Task: estimate the PET-OMat-S (machine-learned potential) result for InGa3Al4Sb8 [R3m].
Answer: atomic volume 30.9 Å3/atom

Task: estimate the PBE0-1/3 result for Mg3CdSe4 [P-4m2].
Answer: atomic volume 26.8 Å3/atom

Task: estimate the PBEsol result for rhombohedral Ir$_{3}$Cu [R-3m, #166].
Answer: atomic volume 13.5 Å3/atom

Task: estimate the optB88-vdW result for tetragonal Rh$_{2}$AgIn [P4/mmm, #123].
Answer: atomic volume 16.4 Å3/atom

Q: What does PET-OMat-S (machine-learned potential) give for tetragonal Ti$_{2}$HfBi [P4/mmm, #123]?
A: The atomic volume is 20.3 Å3/atom.

Q: What does WC give for half-Heusler ZrRuTe?
A: The atomic volume is 20.8 Å3/atom.

Q: What does PET-OMAD-S (machine-learned potential) give for orthorhombic In$_{2}$Al$_{2}$N$_{3}$P [Pmm2, #25]?
A: The atomic volume is 14.8 Å3/atom.

Q: What does optPBE-vdW give for chalcopyrite silver aluminum selenide?
A: The atomic volume is 25.6 Å3/atom.
Experiment gives it a volume of 23.83 Å³/atom (diffraction).